DFT results

(100) monoclinic MgPb4Se5 surface (C2/m), 18.3 Å film / vdW-DF-C09 / ionization energy 4.4 eV
trigonal InGaAl2N4 (P3m1), C_N (site 7 of 8), 1 in 24 / mTASK / calculated highest occupied to lowest unoccupied eigenvalue gap 0.000 eV
Ca2PdZn7 (P-4m2), neutral Pd-on-Zn antisite (site 1 of 5), 30-atom cell / r2SCAN meta-GGA / mean outward NN displacement Δr around the defect -0.012 angstrom / greatest distance moved by any host atom 0.081 angstrom
α-NiMoO4 (C2/m), Ti substituting for Mo (site 1 of 2), 1 in 4 / r2SCAN meta-GGA (remark: doubtful) / calculated max. energy gap near E_F 0.685 eV [experiment: undoped NiMoO4 (monoclinic alpha-NiMoO4, C2/m): band gap 2.35 eV (powder, UV-Vis absorption)]
tetragonal FePdAl2 (P4/mmm) / DFT (PBEsol) / mean density of states in a window of roughly ±0.4 eV centred on E_F 0.420 states/eV per atom
tetragonal YTaGe (I4/mmm), Hf_Ta, 1 in 10 / optB88-vdW / mean density of states in a window of roughly ±0.4 eV centred on E_F 0.902 states/eV per atom
rhombohedral K4PtP2 (R-3m), Pt_P^×, 28-atom cell / HSE06 hybrid DFT / mean density of states in a window of roughly ±0.4 eV centred on E_F 0.657 states/eV per atom
(10-10) trigonal Hf4CN3 surface (P-3m1), 10.9 Å film / vdW-DF2 (remark: doubtful: it includes the strain energy of another functional's geometry) / E_surf 1.9 J/m^2
InGa6P2As5 (Cm), neutral As-on-Ga antisite (site 1 of 6), 28-atom cell / HSE06 hybrid DFT (remark: doubtful) / calculated max. energy gap near E_F 0.497 eV
(110) cubic Co3Al surface (Fm-3m), 4.0 Å film / HSE06 hybrid DFT (remark: doubtful: the cells may be in different spin or electronic states, so their differences needn't come from the stated change) / total magnetic moment per atom 1.4 μB per atom
(11-20) hexagonal TaVB4 surface (P6/mmm), 7.6 Å film / r2SCAN meta-GGA / mean density of states in a window of roughly ±0.2 eV centred on E_F 0.280 states/eV per atom
(11-20) rhombohedral ZnInF6 surface (R-3), 7.9 Å film / HSE06 hybrid DFT / calculated E_gap 0.0 eV
CoCr2Se4 (C2/m), (110) surface, 3.4 Å film / DFT (PBEsol) (remark: doubtful) / total magnetic moment per atom 0.6 μB per atom
Al5P2AsSb2 (Imm2) / HISS+SOC / calculated E_gap 1.6 eV
(10-10) hexagonal LaIr surface (P63/mmc), 11.5 Å film / DFT (PBEsol) / WF 2.2 eV
(10-10) rhombohedral Ru5Co surface (R32), 5.3 Å film / DFT (PBEsol) (remark: doubtful) / WF 4.6 eV
(100) monoclinic Au3Ag4Sn2 surface (C2/m), 8.9 Å film / PET-OMAD-S (machine-learned potential) / E_surf 0.9 J/m^2
monoclinic MoPt2 (C2/m) / r2SCAN meta-GGA / mean density of states in a window of roughly ±0.4 eV centred on E_F 0.573 states/eV per atom
orthorhombic MgCdSTe (I212121), P_S, 1 in 8 / HSE06 hybrid DFT / calculated max. energy gap near E_F 1.915 eV / calculated highest occupied to lowest unoccupied eigenvalue gap 0.000 eV
(110) orthorhombic LaGaSe2 surface (Cmcm), 8.2 Å film / r2SCAN+rVV10 / WF 4.2 eV
orthorhombic Pd5Ag3 (Cmmm) / EAM (force field) / incompressibility 157 GPa
Sc2Fe3Ir (R-3m), neutral Fe vacancy, 24-atom cell, from the pure elements / PET-OMat-S (machine-learned potential) / E_f 2.2 eV
tetragonal LaNi4In6 (I-42m) / HISS / mean density of states in a window of roughly ±0.4 eV centred on E_F 0.335 states/eV per atom
(110) monoclinic Zr2Ti3Ni2 surface (C2/m), 14.3 Å film / vdW-DF3-opt2 (remark: doubtful: it includes the strain energy of another functional's geometry) / E_surf 2.3 J/m^2
trigonal PdPt2F9 (P321) / DFT (PBEsol) / formation enthalpy -1.2 eV atom⁻¹
tetragonal ScHfGa6 (P4/mmm), Sc_Ga^× (next to 8 Ga and 4 Hf), 32-atom cell / r2SCAN meta-GGA / mean density of states in a window of roughly ±0.4 eV centred on E_F 0.356 states/eV per atom
(001) orthorhombic ScTi5Co6 surface (Immm), 18.9 Å film / r2SCAN meta-GGA (remark: doubtful) / E_surf 2.4 J/m^2
(100) LuFeO3 orthoferrite surface, 11.0 Å film / PBEsol+DMFT / calculated E_gap 3.1 eV [experiment: bulk LuFeO3 (orthorhombic perovskite, Pnma): optical gap 2.06 eV (powder, direct-transition Tauc fit, UV-vis absorbance)]
rhombohedral PtCu6 (R-3) / PET-OMAD-S (machine-learned potential) / formation enthalpy -0.1 eV atom⁻¹
triclinic AgSe2O5 (P-1), v_Se^× (site 2 of 2), 32-atom cell / rVV10 / mean outward NN displacement Δr around the defect -0.167 angstrom / greatest distance moved by any host atom 1.287 angstrom
rhombohedral ScBi2InO6 (R3), Cd_Bi (site 2 of 2), 1 in 8 / r2SCAN+rVV10 / ΔE_sub 1.4 eV
(110) tetragonal calcium silicon nitride surface (I-42d), 5.5 Å film / DFT (PBEsol) / ionization energy 4.3 eV